[r2SCAN meta-GGA] Pd3Cu13 in Amm2, No. 38: volume per atom = 12.2 Å^3/atom
[r2SCAN meta-GGA] TaCo2B3 in Pnma: volume per atom = 8.8 Å^3/atom
[r2SCAN+rVV10] Tl2Ca3I8 in R-3m, No. 166: volume per atom = 44.0 Å^3/atom
[DFT (PBEsol)] Cu3Au7 in P4/mmm: volume per atom = 15.3 Å^3/atom
[r2SCAN meta-GGA] Er3Tl in Pnma, No. 62: volume per atom = 30.0 Å^3/atom
[HSEsol] Ge2Te3 in P-31m, No. 162: volume per atom = 28.5 Å^3/atom
[HSE06 hybrid DFT] Zn3Ga2Se6 in R3, No. 146: volume per atom = 24.4 Å^3/atom
[r2SCAN meta-GGA] Ce3Th4O14 in C2/m, No. 12: volume per atom = 14.1 Å^3/atom
[DFT (PBEsol)] Co21Ge2B6 in Fm-3m, No. 225: volume per atom = 9.4 Å^3/atom
[r2SCAN meta-GGA] Ti2SnO6 in P4_2/mnm, No. 136: volume per atom = 11.0 Å^3/atom
[r2SCAN meta-GGA] CaLaAlO4 in Cmcm, No. 63: volume per atom = 12.1 Å^3/atom
[r2SCAN meta-GGA] DyCu2Al in P6_3/mmc, No. 194: volume per atom = 17.1 Å^3/atom
[r2SCAN meta-GGA] ScO in Pmmn: volume per atom = 14.4 Å^3/atom
[r2SCAN+rVV10] Al(SO4)F in P-1, No. 2: volume per atom = 10.7 Å^3/atom
[r2SCAN+D4] Y4BiTe3 in I4/mmm, No. 139: volume per atom = 29.6 Å^3/atom
[r2SCANh] Ag2HgGeTe3S in Cm, No. 8: volume per atom = 29.7 Å^3/atom
[r2SCAN meta-GGA] Hf4PdC3 in P6_3/mmc, No. 194: volume per atom = 14.1 Å^3/atom
[r2SCAN+rVV10] Ta3Te4 in P6_3/m, No. 176: volume per atom = 25.7 Å^3/atom
[r2SCAN+U] MgNi4O5(O2)2 in P2/c, No. 13: volume per atom = 12.7 Å^3/atom
[r2SCAN meta-GGA] Y4Zr3O12 in P-1: volume per atom = 13.3 Å^3/atom
[r2SCAN+rVV10] ScSbSe in P4/nmm, No. 129: volume per atom = 23.9 Å^3/atom
[r2SCAN meta-GGA] YPd2Sn in Pna2_1, No. 33: volume per atom = 20.6 Å^3/atom [experiment: YPd2Sn (Fm-3m): volume = 18.81 Å³/atom (diffraction)]
[r2SCAN+rVV10] Cu2MgSnS4 (copper magnesium tin sulfide) in I-42m, No. 121: volume per atom = 20.4 Å^3/atom
[r2SCAN meta-GGA] Ba2Ta2O7 in Cmcm, No. 63: volume per atom = 14.8 Å^3/atom
[r2SCAN meta-GGA] hexagonal Co2Ge in P63/mmc: volume per atom = 11.5 Å^3/atom
[r2SCAN meta-GGA] LiLa2Ir4Ge3 in P-4m2, No. 115: volume per atom = 18.4 Å^3/atom
[r2SCAN meta-GGA] C38-type manganese aluminum germanide: volume per atom = 14.8 Å^3/atom [experiment: volume = 15.15 Å³/atom (diffraction)]
[r2SCAN meta-GGA] RuB (ruthenium monoboride) in P-6m2, No. 187: volume per atom = 10.1 Å^3/atom
[r2SCAN+rVV10] GaSiAs in Imm2, No. 44: volume per atom = 21.7 Å^3/atom
[r2SCAN meta-GGA] Tb2CuAl in P4/mmm, No. 123: volume per atom = 22.2 Å^3/atom
[r2SCAN meta-GGA] Ag2GeSeS2 in Cmc2_1, No. 36: volume per atom = 23.5 Å^3/atom
[r2SCAN+rVV10] RbLi2P in Pmmn, No. 59: volume per atom = 23.1 Å^3/atom